DFT results

Within PET-OMat-S (machine-learned potential), BaMn2Bi2 (space group I4/mmm, No. 139) (remark: doubtful: it relaxed to a cell whose proportions differ from the given one's by over 8%) is found to have a cell volume per atom of 29.3 A^3/atom.
Ni2Pd4Ge2Si (space group Pm) was studied in PET-OMat-S (machine-learned potential), where its cell volume per atom equals 14.2 A^3/atom.
Within LDA, wurtzite indium monophosphide (uniaxial strain ∥ [0001]: +1.2%) is found to have a cell volume per atom of 25.1 A^3/atom. In experiments on unstrained InP (F-43m), the volume is 25.03 Å³/atom (diffraction).
MnFeIr3Ni3 (space group P-4m2) was studied in PET-OMat-S (machine-learned potential) (remark: without LO-TO splitting), where its maximum zone-center phonon frequency (no LO-TO splitting) equals 249 cm⁻¹.
Within LDA, Sr2HfPbO6 (space group C2/m) is found to have a lowest ω_opt(Γ) (< 0 if imaginary) of 50.26 cm⁻¹.
HfNb2N3 (space group P2/m, No. 10) was studied in r²SCAN, where its cell parameter a equals 5.484 angstrom, its b-axis lattice constant equals 3.138 angstrom, its c equals 7.674 angstrom, its ρ equals 10.22 g/cm^3, its mean NN distance equals 2.199 angstrom and its angle β between the conventional lattice vectors a and c equals 90.13 °.
cadmium tin nitride (CdSnN2) (space group R3m, No. 160) was studied in r2SCAN+rVV10, where its theoretical band gap equals 0.00 eV.
ZnS (space group P63/mmc) was studied in rev-vdW-DF2, where its cell volume per atom equals 16.8 A^3/atom. In experiments on ZnS (4-layer polytype, P63mc), the volume is 19.81 Å³/atom (diffraction).
NbWCN (space group Pmma, No. 51) was studied in PET-OMAD-S (machine-learned potential), where its cell volume per atom equals 10.4 A^3/atom.
Within GGA-PBEsol, hexagonal molybdenum monophosphide (uniaxial strain ∥ [0001]: -1.6%) is found to have a theoretical band gap of 0.00 eV. In experiments on unstrained MoP (P-6m2), the band gap is 0 eV (a metal, no gap).
Within HSE06@PBE, ordered Sn0.25Si0.75 (space group R3m, No. 160) is found to have a theoretical direct gap Eg,dir of 0.905 eV.
Fe2Co2Pd3Ni (space group P2/m, No. 10) (+1.6% equibiaxial strain in (001), other strain components zero) was studied in WC, where its electronic DOS in a window of about ±0.2 eV centered on the Fermi energy equals 0.946 states/eV per atom, its spin polarization P close to the Fermi level equals -69.16 % and its largest atomic spin magnetic moment equals 3.008 Bohr magnetons.